DFT results

Within r2SCAN0, Reuss's bound, as under hydrostatic pressure, Ca$_2$N (space group #166) is found to have a bulk modulus of 35 GPa. In the lab, it shows a bulk modulus of 45 GPa (synchrotron powder XRD in a diamond-anvil cell at room temperature).

Within HSEsol, layered Cs$_3$Sb$_2$I$_9$ is found to have a lattice constant a of 8.386 Å and a lattice constant c of 10.321 Å. When it is measured, a = 8.407, c = 10.399 Å (layered polymorph, 300 K, powder XRD).

cubic ScF$_3$ was studied in r²SCAN, where its bulk modulus equals 101 GPa. Experimentally, it has a bulk modulus of 60 GPa (powder, high-pressure diffraction in silicone oil).

Within PET-OMATPES (a learned potential that was trained on r2SCAN), at its own relaxed structure and not DFT's, OsSe2 (space group Pa-3) is found to have an energy of formation of -0.28 eV per atom. Experiment gives it a formation enthalpy of -28.7 kcal/mol (298 K).

rhodochrosite (MnCO3) (space group R-3c) was studied in PBEsol, where its volume equals 10.0 Å³ per atom. Measurements on MnCO3 (R-3c) find a volume of 10.32 Å³/atom (diffraction).

Within r²SCAN, PbFe12O19 (space group P63/mmc) is found to have an energy of formation of -1.64 eV per atom.

Within RPBE, LiZnP (space group F-43m) is found to have an energy of formation of -0.55 eV per atom.

Within r2SCAN with independent particles and HSE06's gap, where absorption reaches 1 per μm, cubic Y$_2$O$_3$ (space group #206) (on the r2SCAN structure) is found to have a calculated optical gap of 5.70 eV. When Y2O3 (Ia-3) is measured, the band gap is 5.6 eV (approximate value).

Within rVV10, CsDyZnTe$_3$ (space group #63) is found to have a lattice constant a of 4.450 Å, a lattice constant b of 16.699 Å and a lattice constant c of 11.761 Å. As measured, it has a = 4.384, b = 16.709, c = 11.619 Å (153 K, diffraction, on the paper's own axes).

delafossite CuFeO2 (space group R-3m) was studied in revPBE, where its lattice constant a equals 3.092 Å and its lattice constant c equals 17.281 Å. As measured, it has a = 3.035, c = 17.156 Å (single crystal).

CsGdHgSe3 (space group Cmcm) was studied in BEEF-vdW, where its energy of formation equals -1.23 eV per atom.

Within optB88-vdW, Sm$_2$Mn$_3$Sb$_4$S$_{12}$ (space group #12) (remark: in its own antiferromagnetic order; 4f moments left out) is found to have a net moment of 0.00 μB per atom.

filled skutterudite CeOs$_4$P$_{12}$ was studied in LAK, where its isotropic shear modulus equals 130 GPa, its isotropic Young's modulus equals 313 GPa, its isotropic Poisson's ratio equals 0.208, its elastic constant C11 equals 348 GPa, its elastic constant C12 equals 93.5 GPa and its elastic constant C13 equals 93.5 GPa.

beta-K2SO4-type Ba$_2$SiO$_4$ was studied in LAK, where its calculated band gap equals 5.34 eV.

Within r2SCAN+U, PdCrO$_2$ (space group #166) is found to have a spin moment of Cr of 2.39 μB. Experimentally, PdCrO2 (R-3m) has an ordered moment of 2.2 μB (delafossite, single crystal, for Cr, 2 K, single-crystal neutron diffraction).

chalcopyrite ZnSiP2 (space group I-42d) was studied in PBEsol, where its elastic constant C33 equals 142 GPa, its elastic constant C44 equals 71.7 GPa and its elastic constant C66 equals 70.2 GPa.

Within HSE06, KSi$_2$P$_3$ (space group #15) (on the r2SCAN structure) is found to have a calculated band gap of 1.69 eV.

Within RPBE, ZnAl$_2$O$_4$ spinel (space group #227) (remark: without LO-TO splitting) is found to have a top optical phonon of 721 cm⁻¹. Measurements on it find a highest zone-centre phonon of 758 cm⁻¹ (single crystal, Raman).

SrMg3SiN4 (space group I41/a) was studied in PBE, where its lattice constant a equals 11.617 Å and its lattice constant c equals 13.635 Å. In the lab, SrMg3SiN4 (I41/a) shows a = 11.495, c = 13.512 Å (293 K, diffraction).

Within r2SCAN+rVV10, orthorhombic Sb$_2$Se$_3$ is found to have a static permittivity of 72.6. As measured, it has a static permittivity of 110 (at 10 GHz, approximate).

Within LDA, Ca$_{12}$Al$_{14}$O$_{33}$ (space group #82) (remark: the highest polar mode's) is found to have a TO phonon at Γ of 937 cm⁻¹.

spinel ZnCr$_2$O$_4$ was studied in r²SCAN, where its calculated band gap equals 2.63 eV.

Cu3PS4 (space group Pmn21) was studied in revPBE, where its energy of formation equals -0.22 eV per atom.

zinc-blende AlP (space group F-43m) was studied in r2SCAN0, where its calculated band gap equals 3.13 eV. When it is measured, the band gap is 2.5 eV.